Computed values

Crystal  Symmetry  expt.  Theory  Remark  Result
CoMoN$_2$  P6$_3$/mmc  -  HSE06  -  theoretical minimum vertical gap between the valence and conduction bands 1.46 eV
hexagonal NiSe  P63/mmc  -  HSE06  -  theoretical VBM–CBM gap 1.1 eV
Dy$_3$CuSiS$_7$  P6$_3$  -  r2SCANh  4f levels left out  theoretical VBM–CBM gap 2.7 eV
CuMnGeO$_4$  Pnma  -  r2SCAN+U  -  theoretical VBM–CBM gap 0.6 eV
Co12Pd4N3  I4/mmm  -  r2SCAN  -  highest magnetic moment on any atom 2.16 μ_B; spontaneous magnetization 1.28 T; absolute value of the spin polarization at E$_F$ 72 %; energy by which FM order is favored over the best competing order 20 meV per magnetic atom
Cu4CrSe5  P-3m1  -  r2SCAN+rVV10  -  atomic volume 20 Å³/atom
GaSi$_5$  Cmc2$_1$  -  r2SCAN  -  atomic volume 20 Å³/atom
La$_3$Zr$_5$Ta$_2$  P4/mmm  -  r2SCAN  -  highest magnetic moment on any atom 0.20 μ_B; spontaneous magnetization 0.00 T; absolute value of the spin polarization at E$_F$ 0.00 %; energy by which FM order is favored over the best competing order -16 meV per magnetic atom
YMoB$_4$  Pbam  volume 10.51 Å³/atom (diffraction)  r2SCAN+rVV10  -  atomic volume 11 Å³/atom
FePdSbO5  P2/m  -  r2SCAN+U+rVV10  -  atomic volume 11 Å³/atom
CrTa$_{17}$N$_9$(3 1 1) slab  Cm  -  r2SCAN  -  γ$_{surf}$ 2.7 J/m²
Co$_3$Ir$_2$O$_7$  Pmn2$_1$  -  r2SCAN+U  -  magnetic moment 0.0 μ_B/atom